Calculated properties

Calculations on tetragonal KInTe$_{2}$ (potassium indium telluride) [I4/mcm] with GGA-PBE yield a computed min. direct gap of 1.100 eV.
Calculations on trigonal Cd$_{3}$S$_{2}$Te [P3m1] (under biaxial strain of -3% in the (0001) plane) with HSE yield a computed min. direct gap of 0.349 eV.
With HSE06@PBE, we obtain for rhombohedral K$_{4}$AlTaCl$_{12}$ (potassium aluminum tantalum chloride) [R-3m] (under biaxial strain of +1.6% in the (10-10) plane) a computed min. direct gap of 2.889 eV.
With HSE06@PBE, we obtain for trigonal ordered Na$_{0.5}$Li$_{0.5}$Se$_{0.75}$S$_{0.25}$ [P3m1] a computed min. direct gap of 1.341 eV.
With PBEsol+SOC, we obtain for trigonal AlB$_{2}$P$_{2}$Sb [P3m1] a computed min. direct gap of 0.740 eV.
As measured, Se2Sn (P-3m1) has a smallest direct gap of 1.62 eV (optical measurement). With HSEsol, we obtain for 4H-Se$_{2}$Sn a computed min. direct gap of 1.087 eV.
With HSE06@PBE, we obtain for α-NaS (under uniaxial strain of -1% in the [1-100] direction) a computed min. direct gap of 2.724 eV.
With r²SCAN+rVV10, we obtain for rhombohedral AsSSbTe$_{2}$ [R3m] (at a pressure of 2 GPa) a computed min. direct gap of 0.458 eV.
With GGA-PBE, we obtain for ZnZrO3 [R3c] a computed min. direct gap of 3.817 eV.
With HSE06@PBE, we obtain for rhombohedral ordered Ge$_{0.5}$Si$_{2.5}$N$_{4}$ [R-3m] (under biaxial strain of +0.8% in the (0001) plane) a computed min. direct gap of 3.516 eV.
With GGA-PBEsol, we obtain for tetragonal Ge$_{2}$O$_{6}$SiZr [P4/mmm] a computed min. direct gap of 1.216 eV.
As measured, In0.5Al0.5P (alloy, F-43m) has a smallest direct gap of 2.61 eV (film, 6e+17 carriers per cm³, p-type cladding layer in laser structure, photoreflectance). Calculations on trigonal ordered In$_{0.5}$Al$_{0.5}$P [P3m1] (under biaxial strain of -1% in the (11-20) plane) with GGA-PBE yield a computed min. direct gap of 1.631 eV.
Calculations on rhombohedral AgBrPSc [R3m] (in the KScPBr lattice) with GGA-PBE yield a computed min. direct gap of 1.663 eV.
Calculations on Pb2HfZrO6 [P4mm] with GGA-PBEsol yield a computed min. direct gap of 2.558 eV.
With HSE06@PBE, we obtain for InGaAl2N4 [P3m1] a computed min. direct gap of 2.414 eV.
Calculations on tetragonal ordered Ge$_{0.5}$Sn$_{0.5}$O [P4mm] with GGA-PBE yield a computed min. direct gap of 2.141 eV.
Calculations on Si2C3 [I-4m2] with GFN1-xTB (tight binding) yield a computed min. direct gap of 2.335 eV.
With GGA-PBE, we obtain for ZrGeSiO6 [P2] (at 10 GPa) a computed min. direct gap of 4.777 eV.
Calculations on trigonal In$_{2}$AlN$_{3}$ (indium aluminum nitride) [P3m1] (under biaxial strain of -1% in the (0001) plane) with PBEsol+D3 yield a computed min. direct gap of 0.350 eV.
Calculations on orthorhombic ordered Ge$_{0.5}$Si$_{0.5}$O$_{2}$ [Cmmm] (under biaxial strain of -0.5% in the (100) plane) with HSE06@PBE yield a computed min. direct gap of 4.777 eV.
With HSE06@PBE, we obtain for Ga2CS [P3m1] a computed min. direct gap of 2.084 eV.
Calculations on tetragonal ordered Ba$_{0.5}$Ca$_{0.5}$ZrO$_{3}$ [P4/mmm] with GGA-PBE yield a computed min. direct gap of 3.529 eV.
With GGA-PBEsol, we obtain for Na2O [Pn-3m] a computed min. direct gap of 0.654 eV.
With GGA-PBE, we obtain for Cs2PbF6 [Fm-3m] (at 1 GPa) a computed min. direct gap of 3.938 eV.